First-principles data

According to PBE, the neutral point defect V(Li) in rhombohedral intermetallic Li₂Mg₄PtNi in R3̄m, #166 (periodic cell with 32 atoms) has an average outward movement of the atoms coordinating the defect site of -0.113 angstrom and a largest host-atom relaxation distance of 0.142 angstrom.

According to PBE, trigonal ordered WSe₁.₂₅Te₀.₇₅ in P3m1, #156 (remark: doubtful: it includes the strain energy of another functional's geometry) has a formation enthalpy of -0.28 eV atom⁻¹.

According to optB88-vdW, SnGeSe3S in Pm has a formation enthalpy of -0.27 eV atom⁻¹.

According to r2SCAN+rVV10, the point defect Bi(Mn) (site 3 of 3) in monoclinic Cd₂Mn₃Te₅ (cadmium manganese telluride) in Cm, #8 (1-in-9 replacement) (remark: not the ground state) has a total spin magnetic moment of the cell of 39 Bohr magnetons and a maximum atom-resolved spin moment of 4.447 Bohr magnetons.

At the PBEsol level, the neutral point defect V(Te) (6-fold site) in a sheet of Sc₂SeTe₂ (35-atom cell, chemical potentials of the pure elements) shows a ΔE_f of 3.27 eV.

According to PBEsol, scheelite-type ZrGeO₄ has an a-axis length of 4.869 angstrom and a lattice constant c of 10.54 angstrom. Experiment gives it a = 4.87, c = 10.57 Å (scheelite type).

According to r²SCAN, the point defect Hg(Ga) (site 2 of 2) in rhombohedral ordered In₀.₅Ga₀.₅As₀.₇₅Sb₀.₂₅ in R3m, #160 (1-in-8 replacement) (remark: doubtful: it includes the strain energy of another functional's geometry) has a substitution energy of 1.09 eV.

At the PBEsol level, tetragonal TiGeSb in P4/nmm, #129 shows a mean density of states in a window of roughly ±0.2 eV centred on E_F of 0.441 states/eV per atom.

According to PBEsol, the point defect Ca(La) in tetragonal LiLaSb₂ (lithium lanthanum antimonide) in P4/nmm, #129 (1-in-8 replacement) has an a-axis length of 4.342 angstrom, a lattice constant c of 10.82 angstrom, an average of the 12 shortest interatomic distances from the doping site of 3.390 angstrom and a relative change in mean atomic volume of -0.665 %.

At the r²SCAN level, the (110) surface of TiZrCN in P4/mmm (4.5 Å film) shows a WF of 2.69 eV.

According to PBE, the (110) facet of tetragonal NbS₂ (niobium sulfide) in P4₂/mnm, #136 (8.5 Å thick film) has a WF of 5.22 eV.

At the optB88-vdW level, hexagonal TiSe (titanium selenide) in P6₃/mmc, #194 shows a mean density of states in a window of roughly ±0.2 eV centred on E_F of 0.582 states/eV per atom.

According to PET-OMAD-S (machine-learned potential), the point defect Ta(Nb) in anti-NiAs-type NbN (1-in-18 replacement) has a substitution energy of 0.06 eV.

At the PBEsol level, the neutral point defect V(P) in orthorhombic Au₂PbP₂ (gold lead phosphide) in Cmcm, #63 (30-atom cell, chemical potentials of the pure elements) shows a ΔE_f of 2.31 eV.

According to PW91, the point defect Sb(S) (site 1 of 2) in 3R-WS₂ in R3m, #160 (dopant: Sb, 7.14%) has a computed highest occupied to lowest unoccupied eigenvalue gap of 0.000 eV.

At the PBE level, tetragonal intermetallic NiAg₃(110) in P4/mmm, #123 (6.0 Å thick film) (remark: doubtful: it includes the strain energy of another functional's geometry) shows an E_surf of 1.01 J/m².

According to PBE+D3(BJ), P substituting for Te (next to 3 Ta) in TaWSe2Te2 in P3m1 (1 in 8) (remark: doubtful: the average over energy may be far from the value at the Fermi level itself, and can even change the other way) has a mean density of states in a window of roughly ±0.4 eV centred on E_F of 0.437 states/eV per atom.

At the r²SCAN level, CdI2-type FeI₂ (remark: not the ground state) shows a magnetic moment per atom of 1.33 Bohr magnetons per atom.

At the PBEsol level, tetragonal MoGeSi(110) in I4mm, #107 (11.5 Å thick film) shows an average nearest-neighbour interatomic distance of 2.564 angstrom, a z_max − z_min of the slab's atomic positions of 9.379 angstrom and a minimum interatomic distance of 2.494 angstrom.

At the r²SCAN level, the (100) facet of orthorhombic KNaSe (potassium sodium selenide) in Pnma, #62 (8.1 Å thick film) shows an ionization energy of 3.57 eV.

At the PBEsol level, a neutral N vacancy (next to 2 Ge and 2 Si) in Ge3Si3N8 in R-3m (28-atom cell) shows an average outward movement of the atoms coordinating the defect site of -0.021 angstrom and a largest host-atom relaxation distance of 0.182 angstrom.

At the PBEsol level, the (0001) surface of LiZn3 in P63/mmc (8.6 Å film) shows an E_surf of 0.92 J/m².

At the PBE level, tetragonal K₂MgCrF₆ (potassium magnesium chromium fluoride) in I4/mmm, #139 shows a volume of 14.4 A^3/atom.

According to PBEsol+D3(BJ), Sn substituting for Ga (site 4 of 6) in Ga2PAs in P3m1 (1 in 18) (remark: doubtful) has a computed maximum bandgap in the neighbourhood of the Fermi energy of 0.471 eV. Experiment gives undoped GaP0.5As0.5 (alloy, F-43m) a band gap of 2.05 eV.

At the HSE06 level, the (11-20) surface of Sn2STe in R-3m (6.4 Å film) (remark: doubtful: the step to a band edge, which was taken from another method's bands, may not hold here) shows a computed band gap of 0.00 eV.

According to MEAM (force field), orthorhombic intermetallic PdNi₃ in Pmmn, #59 has a bulk modulus of 187 GPa.

At the LDA level, the point defect B(Si) in cubic Si₄C₃Ge in P4̄3m, #215 (1-in-32 replacement) (remark: doubtful: it includes the strain energy of another functional's geometry) shows a substitution energy of 1.51 eV.

According to LDA, the point defect Al(Ge) in a sheet of GeSe (in-plane ε_xx = ε_yy = +0.75%, 1/16 substitution) has a computed maximum bandgap in the neighbourhood of the Fermi energy of 0.380 eV and a computed highest occupied to lowest unoccupied eigenvalue gap of 0.000 eV.

According to r²SCAN, the point defect P(C) in rhombohedral ordered Hf₀.₅Zr₀.₅C in R3̄m, #166 (1-in-14 replacement) has a substitution energy of 0.21 eV.

According to PBEsol, zinc-blende GaN in F4̄3m, #216 has a volume of 11.4 A^3/atom. In the lab, GaN (P63mc) shows a volume of 11.52 Å³/atom (diffraction).

At the PET-OMAD-S (machine-learned potential) level, monoclinic Mo₂ZrTi₂N₅ (molybdenum zirconium titanium nitride) in C2/m, #12 shows a bulk modulus of 275 GPa.

At the PBEsol level, monoclinic ordered NbAs₀.₂₅P₀.₇₅ in C2, #5 shows a mass per unit volume of 7.028 g/cm^3, an average nearest-neighbour interatomic distance of 2.525 angstrom, an a-axis length of 4.737 angstrom, a lattice parameter b of 11.36 angstrom, a lattice constant c of 4.737 angstrom and a lattice angle β of the conventional cell of 90.44 degrees.